r²SCAN run on Ti2RuZn (space group P4/mmm) finished: basal-plane ρλ = 24.71 10⁻¹⁶ Ω m², (ρλ)_c = 19.07 10⁻¹⁶ Ω m²
rVV10 run on BiSbAlS4Cl (space group No. 8) finished: B0 = 36 GPa
HSE06 run on K4ZnSb2 (space group R-3m), +1% biaxial strain in the (10-10) plane finished: V/N = 44.2 Å³/atom
PBEsol run on Cd2SiTe4 (space group I-42m) finished: G_Hill = 12.08 GPa, Hill-averaged Young's modulus = 31.31 GPa, elastic tensor component C11 = 40.85 GPa, elastic tensor component C12 = 13.33 GPa, elastic tensor component C13 = 22.26 GPa
LDA run on AlPN2 (space group No. 115), on the lattice of AlBN2 finished: computed E_gap = 0.00 eV
PET-OMAD-S+D3(BJ) (machine-learned potential) run on zinc-blende InSb (space group F-43m), +2% biaxial strain in the (001) plane finished: V/N = 33.9 Å³/atom; vs lab value: unstrained InSb (F-43m): volume = 33.98 Å³/atom (diffraction)
WC run on SrCuH3 (space group No. 36), at 2.5 GPa finished: computed E_gap = 1.00 eV
GFN1-xTB (tight binding) run on Ga3AlP3Sb (space group No. 38) finished: lowest Γ-point phonon frequency excluding acoustic modes (imaginary reported as negative) = 35.73 cm^-1